Task: estimate the GGA-PBEsol result for orthorhombic Be₃MgSe₃Te (Pmm2).
Answer: hole mass (harmonic mean over directions) 0.413 m_e, shear modulus (Hill average) 33.70 GPa, Young's modulus (Hill average) 86.15 GPa, Poisson's ratio (Hill average) 0.278 and longitudinal speed of sound in a polycrystal 5.075 km/s

Q: What does HSE give for monoclinic cadmium nitride (CdN₆) (C2) (remark: without LO-TO splitting)?
A: The top optical phonon is 2238 cm⁻¹.

Q: What does MACE-MPA-0 (machine-learned potential) give for tetragonal iron cobalt germanide (Fe₂CoGe) (P4/mmm) (remark: doubtful: the cell and its end members may not have kept one structure)?
A: The energy of mixing from Fe3Ge and Co3Ge in the Pm-3m structure is -17.50 meV/atom.

Q: What does vdW-DF3-opt1 give for RbLi2As (Fm-3m)?
A: The volume is 21 Å³ per atom.

Task: estimate the HSE result for cubic TaRhCoCu intermetallic (F4̄3m).
Answer: density of states within about 0.2 eV of the Fermi level 0.150 states/eV per atom, mean Fermi velocity 5.086 10⁵ m/s, shear modulus (Hill average) 78.18 GPa, Young's modulus (Hill average) 211.7 GPa, elastic constant C11 291.0 GPa and elastic constant C12 216.1 GPa

Q: What does HSE give for tetragonal MnCo₃Ga₄ intermetallic (P4/mmm) (remark: doubtful)?
A: The bulk modulus is 97 GPa.

Q: What does HSE give for trigonal KRbTeSe (P3m1)?
A: The volume is 42 Å³ per atom.

Task: estimate the GGA-PBEsol result for cubic cesium vanadium nitride (CsVN₂) (Fd3̄m).
Answer: lowest optical phonon at the zone centre (negative if imaginary) 81.45 cm⁻¹

Task: estimate the SevenNet-l3i5 (machine-learned potential) result for trigonal zinc niobium fluoride (ZnNbF₆) (P312).
Answer: bulk modulus 37 GPa

Task: estimate the optB88-vdW result for B2 GaCo (+4.5% shear strain between [001] and [110]).
Answer: lowest optical phonon at the zone centre (negative if imaginary) 198.3 cm⁻¹

Q: What does MACE-MPA-0 (machine-learned potential) give for CaS (P63/mmc) (-1% uniaxial strain along [11-20])?
A: The volume is 24 Å³ per atom.
Experiment gives unstrained CaS (Fm-3m) a volume of 23.03 Å³/atom (diffraction).

Task: estimate the GGA-PBEsol result for monoclinic Pb₃Ge₃S₂Se₂Te₂ (Cm).
Answer: energy of formation -0.3 eV per atom

Q: What does rev-vdW-DF2 give for orthorhombic barium calcium zinc selenide (BaCaZnSe₃) (Cmcm)?
A: The hole mass (harmonic mean over directions) is 0.447 m_e.

Task: estimate the r²SCAN result for orthorhombic TaNb₅ intermetallic (Cmmm) (on the lattice of TaMo5).
Answer: density of states within about 0.2 eV of the Fermi level 1.242 states/eV per atom

Q: What does vdW-DF3-opt1 give for HfIrPtAu (Pmmm)?
A: The energy of formation is -0.8 eV per atom.

Q: What does HISS give for CaInSnH (P3m1)?
A: The elastic constant C13 is 16.51 GPa, the elastic constant C33 is 52.26 GPa, the elastic constant C44 is 20.10 GPa, the Poisson's ratio (Hill average) is 0.253, the longitudinal speed of sound in a polycrystal is 3.865 km/s and the transverse speed of sound in a polycrystal is 2.223 km/s.

Task: estimate the GGA-PBEsol result for tetragonal V₃Zn intermetallic (P4/mmm) (remark: without LO-TO splitting).
Answer: top optical phonon 309 cm⁻¹

Q: What does r2SCAN+rVV10 give for rhombohedral Pb₃Sn₂SeTe₄ (R3m) (remark: doubtful)?
A: The hole mass (harmonic mean over directions) is 0.077 m_e.

Task: estimate the HSE result for trigonal AlIn₂P₂As (P3̄m1) (on the lattice of In2AlP2Sb).
Answer: density of states within about 0.2 eV of the Fermi level 0.320 states/eV per atom

Q: What does GGA-PBEsol give for L12 Ir₃Nb (+3% uniaxial strain along [110], other dimensions held) (remark: without LO-TO splitting)?
A: The top optical phonon is 171 cm⁻¹.

Task: estimate the HSE result for Sc2YN3 (Pmmn).
Answer: theoretical smallest direct gap 0.926 eV and hole mass (harmonic mean over directions) 0.351 m_e

Q: What does r2SCAN-L give for cubic perovskite BaCrO3 (Pm-3m) (remark: not the ground state)?
A: The density of states within about 0.2 eV of the Fermi level is 0.724 states/eV per atom, the spin polarisation near the Fermi level is 100 % and the largest spin moment on one atom is 1.966 μB.

Task: estimate the r2SCAN+rVV10 result for tetragonal iridium nickel silicide (Ir₃NiSi₂) (P4̄m2).
Answer: density of states within about 0.4 eV of the Fermi level 0.558 states/eV per atom

Task: estimate the GGA-PBEsol result for cubic RuPtAgAl intermetallic (F4̄3m).
Answer: bulk modulus 206 GPa